Computed values

Calculations on C$_{22}$H$_{26}$O$_{4}$ (P$\bar{1}$, No. 2) with HSE yield a calculated direct gap E$_{g}$^dir of 3.60 eV and a bandgap calculated with spin–orbit coupling (SOC) of 3.60 eV.
Calculations on NpTh$_{3}$Sr$_{3}$N$_{8}$ (R$\bar{3}$m, No. 166) with HSE yield a calculated direct gap E$_{g}$^dir of 2.42 eV.
Calculations on InBaNaS$_{3}$ (Cmcm, No. 63) with r²SCAN+rVV10 yield a calculated direct gap E$_{g}$^dir of 2.06 eV.
Calculations on TaBiSr$_{2}$O$_{6}$ (P4mm, No. 99) with HSE yield a calculated direct gap E$_{g}$^dir of 3.32 eV, a bandgap calculated with spin–orbit coupling (SOC) of 2.19 eV and a calculated direct gap E$_{g}$,dir with spin-orbit coupling included of 2.32 eV.
With HSE, we obtain for Th2N2Po (I4/mmm) a calculated direct gap E$_{g}$^dir of 2.07 eV, a bandgap calculated with spin–orbit coupling (SOC) of 1.22 eV and a calculated direct gap E$_{g}$,dir with spin-orbit coupling included of 1.31 eV.
With HSE, we obtain for VO$_{2}$F (vanadium dioxyfluoride) (Pbcm, No. 57) a calculated direct gap E$_{g}$^dir of 4.39 eV and a bandgap calculated with spin–orbit coupling (SOC) of 4.38 eV.
With r²SCAN+U, we obtain for CuGeO$_{3}$ (copper germanate) (Pbam, No. 55) a calculated direct gap E$_{g}$^dir of 2.44 eV. When CuGeO3 (dehydrated dioptase type, R-3) is measured, the band gap is 3.47 eV (powder, 300 K, UV-VIS reflectance).
Calculations on PaBaRbS$_{4}$ (I4mm, No. 107) with HSE yield a calculated direct gap E$_{g}$^dir of 2.56 eV, a bandgap calculated with spin–orbit coupling (SOC) of 2.07 eV and a calculated direct gap E$_{g}$,dir with spin-orbit coupling included of 2.36 eV.